First-principles data

* GaAlNP (P3m1), (11-20) surface, 10.6 Å film: rSCAN EA 4.65 eV
* Cd2GeO8SnZn2 (Pmm2): GGA-PBE CdZnSnO4–CdZnGeO4 mixing energy (Pmma endmembers as reference) 7.068 meV per atom
* Hf2ZrTiO8 (P-42m), N substituting for O (4-fold site), 1 in 16: GGA-PBE lattice parameter a 5.091 Å, unit cell dimension c 5.102 Å, mean distance between the dopant and the closest atom 1.881 Å, volume change per atom 0.681 %
* KLaO2 (R-3m): GGA-PBEsol lattice parameter a 3.691 Å, unit cell dimension c 18.50 Å; vs experimental value: a = 3.7, c = 18.71 Å (diffraction)
* GaInS2 (Pmn2_1): GGA-PBE theoretical lowest direct bandgap 1.801 eV
* Br2NbSe2 (P-1), atomically thin sheet, 2 layers: PBE+D3(BJ) average nearest-neighbor distance 2.543 Å, height difference Δz between the highest and lowest atoms 10.99 Å, average interlayer distance d 6.617 Å
* InPd2Sb (Pmn2_1): GGA-PBEsol cell volume per atom 19.0 Å^3/atom
* PtS2Se2Sn (Pm), atomically thin sheet, 1 layer: optB88-vdW (remark: doubtful) EA 4.80 eV
* BrCl4Li5 (I4/mmm), neutral Br-on-Cl antisite defect (site 1 of 2), 50-atom cell, from the pure elements: r²SCAN defect formation energy 0.51 eV
* CNb2P MAX phase, B replacing C, 1 in 8: r²SCAN DOS within ~0.4 eV of EF 0.318 states/eV per atom
* GaAl3Sb3As (Pm): r²SCAN E_f -0.30 eV/atom
* wurtzite CdS, (10-10) facet, 10.9 Å film: HSE06@PBE EA 4.32 eV; vs experimental value: CdS (P63mc): electron affinity = 4.5 eV (n-type)
* Hf3S8Zr (P2/m), atomically thin sheet, 1 layer: rev-vdW-DF2 E_vac − E_VBM 6.62 eV
* Au3Cu3Ni2 (P2/m): EAM (force field) bulk modulus B0 115 GPa
* O3Re (P6_322), Nb replacing Re, under +1.5% of biaxial strain in the (0001) plane, 1 in 6: GGA-PBE (remark: doubtful: it includes the strain energy of another functional's geometry) substitution energy E_sub -2.67 eV
* TiW (Cmmm), (1 0 0) facet, 11.0 Å film: r²SCAN work function φ 3.83 eV
* Hf5N6Zr (P2/m), neutral Hf vacancy (site 1 of 3), 24-atom cell: r²SCAN+rVV10 DOS within ~0.4 eV of EF 0.239 states/eV per atom
* Li3PS4 (I-42m), (100) surface, 11.1 Å film: GGA-PBEsol EA 3.48 eV
* AuBr (P4_2/ncm), atomically thin sheet, 4 layers: r²SCAN+D3(BJ) theoretical lowest direct bandgap 1.943 eV
* AlGaIn2N4 (R3m), (11-20) facet, 5.0 Å film: GGA-PBE EA 4.44 eV
* Ge2N8Si3Sn (Pm), neutral Ge vacancy (site 1 of 2), 28-atom cell: GGA-PBE total magnetic moment per cell 4 μB, largest single-site spin moment (m_max) 0.673 μB
* CrMo2 (I4/mmm), (1 1 0) facet, 6.5 Å film: rVV10 (remark: doubtful) DOS within ~0.2 eV of EF 1.103 states/eV per atom
* L12 MnNi3, (1 1 1) facet, 6.1 Å film: PW91 DOS within ~0.2 eV of EF 1.144 states/eV per atom, spin polarisation in the vicinity of the Fermi level -40.73 %, largest single-site spin moment (m_max) 3.744 μB
* Ca2HfO6Sn (P4mm): MACE-MPA-0 (machine-learned potential) maximum phonon frequency at Γ (simulation cell) 780.4 cm-1